First-principles data

Q: What does r2SCAN+rVV10 give for Bi2Sr6AsI3 in C2/m?
A: The electron occupation of the 4p subshell per arsenic atom is 5.0, the barycentre of the filled part of the As 4p band referenced to the valence band edge Ev is -1.03 eV, the electron occupation of the 5p subshell per iodine atom is 5.7 and the barycentre of the filled part of the I 5p band referenced to the valence band edge Ev is -4.06 eV.

Q: What does r2SCAN+rVV10 give for BaAuScTe2Se in Cmcm?
A: The hull distance is 84 meV/atom, the E_coh is 4.39 eV atom⁻¹, the density is 7.03 g cm⁻³ and the formation energy per atom including spin-orbit coupling is -1.385 eV atom⁻¹.

Q: What does r²SCAN give for Ga3RuY3Si2 in P-62m?
A: The imaginary dielectric function ε2 (interband only) at 3 eV is 23 and the imaginary dielectric function ε2 (interband only) at 5 eV is 10.

Q: What does r2SCAN+U give for Ni3Se4O10Cl2 in C2/m?
A: The main component Vzz of the EFG tensor at Se is -37.5 ×10²¹ V/m², the Se quadrupolar asymmetry parameter ηQ is 0.45, the main component Vzz of the EFG tensor at Cl is 1.69 ×10²¹ V/m², the Cl quadrupolar asymmetry parameter ηQ is 0.49, the modulus of the chlorine nuclear quadrupole coupling e²Qq/h is 3.35 MHz and the highest NQR transition frequency for Cl is 1.74 MHz.

Q: What does r²SCAN give for Fe3Pt in Pmmm?
A: The d ln μ/d ln V of the magnetic moment μ is 0.42 and the bulk modulus (K) is 189 GPa.

Task: estimate the r²SCAN result for Na2TlSbF6 in R3.
Answer: hull distance 39 meV/atom, E_coh 3.77 eV atom⁻¹, density 4.93 g cm⁻³ and formation energy per atom including spin-orbit coupling -2.536 eV atom⁻¹

Q: What does r2SCAN+rVV10 give for Ba7AuSb2O2 in I4/mmm?
A: The N(EF) is 0.10 per eV per atom.

Task: estimate the r²SCAN result for double perovskite ScBa2SbO6.
Answer: calculated Eg 4.19 eV
Measurements on it find a band gap of 4.2 eV (powder, diffuse reflectance).

Task: estimate the r2SCAN+rVV10 shifted to the HSE06 gap result for ErTbNCl3 in C2/m.
Answer: static refractive index n(0) 2.00, optical dielectric constant 3.98, refractive index n (λ = 589 nm) 2.05, zero-frequency electronic birefringence Δn(0) 0.059, optical birefringence at 589 nm 0.067 and Abbe no. 28

Task: estimate the r2SCAN+U+rVV10 result for Fe4(C2O4)(PO4)2·2H2O in P2_1/c.
Answer: dNN(H–O) 0.98 angstrom, dNN(C–O) 1.25 angstrom, dNN(P–O) 1.53 angstrom and dNN(Fe–O) 2.01 angstrom

Q: What does r²SCAN give for Cu2NdSi2 in I4/mmm?
A: The incompressibility is 120 GPa.

Q: What does r²SCAN give for AlTi3O in Cmcm?
A: The shear modulus μ is 87.8 GPa, the modulus of elasticity in tension is 222 GPa, the Poisson's ratio (μ) is 0.26, the density is 4.52 g cm⁻³, the bulk modulus (K) is 154 GPa and the universal anisotropy factor AU is 0.45.

Task: estimate the r2SCAN+rVV10 result for Y2TeS in R3m.
Answer: reflectance at 450 nm 22 %, reflectance at 550 nm 44 %, reflectance at 633 nm 51 % and reflectance at 650 nm 50 %

Q: What does HSE06 give for InAgCl5 in C2/c?
A: The calculated lowest direct bandgap is 1.63 eV.

Q: What does r²SCAN give for CuRbHF6 in P1?
A: The formation energy is -1.81 eV atom⁻¹.

Q: What does r2SCAN+rVV10 give for CBrF3 in P21/c?
A: The c-axis hole effective mass is 4.6 m0 and the hole eff. mass (b direction) is 9.5 m0.

Q: What does r²SCAN give for Zn2Cu4Ba3 in C2/m?
A: The free-carrier plasma frequency is 3.02 eV, the RMS Fermi velocity is 3.90 ×10⁵ m/s, the ρλ is 23.2 ×10⁻¹⁶ Ω m², the ħω_p,min is 2.11 eV, the largest intraband plasma frequency is 3.81 eV and the resistivity scaling figure of merit ρλ for the best axis is 17.0 ×10⁻¹⁶ Ω m².

Task: estimate the r²SCAN result for SnGaCu6 in Pmm2.
Answer: electron occupation of the 3d subshell per copper atom 9.8, occupied Cu 3d band centre relative to EF -3.34 eV, electron occupation of the 4s subshell per gallium atom 1.4, occupied Ga 4s band centre relative to EF -7.10 eV, electron occupation of the 4p subshell per gallium atom 2.9 and occupied Ga 4p band centre relative to EF -3.83 eV

Task: estimate the r²SCAN result for Mg2LaGe2 in P4/mmm.
Answer: free-carrier plasma frequency 3.88 eV, RMS Fermi velocity 6.47 ×10⁵ m/s, ρλ 22.4 ×10⁻¹⁶ Ω m², ħω_p,min 3.07 eV, largest intraband plasma frequency 4.22 eV and resistivity scaling figure of merit ρλ for the best axis 18.8 ×10⁻¹⁶ Ω m²

Q: What does r2SCAN shifted to the HSE06 gap give for Ac2CeN3 in Cmc2_1?
A: The refractive index for 589 nm light polarised parallel to the a-axis is 2.08, the index of refraction along b at a wavelength of 589 nm is 1.98 and the refractive index n in the crystallographic c direction at λ = 589 nm is 2.06.

Task: estimate the r²SCAN result for TiPd2Au2 in P21/m.
Answer: Ti 3d partial density of states at the Fermi level per eV per Ti atom 1.38, Pd 4d partial density of states at the Fermi level per eV per Pd atom 0.26 and Au 5d partial density of states at the Fermi level per eV per Au atom 0.11

Task: estimate the r²SCAN result for AgMg2Sc in Cmcm.
Answer: CIE L* 84, colour parameter a* 0.00, CIELAB b* (+ yellow, − blue) 14 and CIE 1976 a,b chroma 14

Q: What does r2SCAN shifted to the HSE06 gap give for Co4SnSe8 in F-43m?
A: The static refractive index n(0) is 4.59, the optical dielectric constant is 21.1, the refractive index n (λ = 589 nm) is 2.96, the photon energy hν at the 1 per micron onset of direct absorption is 0.50 eV, the calculated onset energy in excess of the band gap Eg is 0.05 eV and the photon energy hν at the 10 per micron onset of direct absorption is 0.81 eV.

Q: What does r²SCAN give for Ta5V5Ge6 in Amm2?
A: The electron occupation of the 4p subshell per germanium atom is 3.0 and the occupied Ge 4p band centre relative to EF is -4.04 eV.